Experimentally, OPb (P4/nmm) has a smallest direct gap of 2.84 eV (300 K, optical absorption). r2SCANh gives OPb (space group P4/nmm) a calculated E<sub>g</sub> (direct) of 3.08 eV. Measurements on Cl2Cu3H6MgO6 (P-3m1) find a volume of 10.88 Å³/atom (293 K, diffraction). BLYP gives haydeeite (Cl<sub>2</sub>Cu<sub>3</sub>H<sub>6</sub>MgO<sub>6</sub>) a V/N of 11.8 Å³ per atom. r2SCAN-L gives Co3S4 (space group Fd-3m) a μ<sub>spin</sub>(Co) of 1.78 Bohr magnetons. rVV10 gives Au<sub>3</sub>Hf (space group Pmmn) a V/N of 18.9 Å³ per atom. As measured, FeS2 (Pa-3) has a = 5.419 Å (pyrite). GGA-PBEsol gives pyrite FeS<sub>2</sub> a lattice parameter a of 5.327 angstrom. BEEF-vdW gives 1T-FeI<sub>2</sub> a V/N of 35.2 Å³ per atom. Measurements on NiI2 (P-3m1) find a band gap of 1.76 eV (film, 2 layers, 2 K, scanning tunnelling spectroscopy). r2SCAN+D3 gives CdCl2-type NiI2 (space group R-3m) a calculated E<sub>g</sub> (direct) of 1.37 eV. When Cu2Mg (Fd-3m) is measured, a = 7.034 Å (C15). BEEF-vdW gives cubic Laves phase Cu<sub>2</sub>Mg a lattice parameter a of 7.119 angstrom.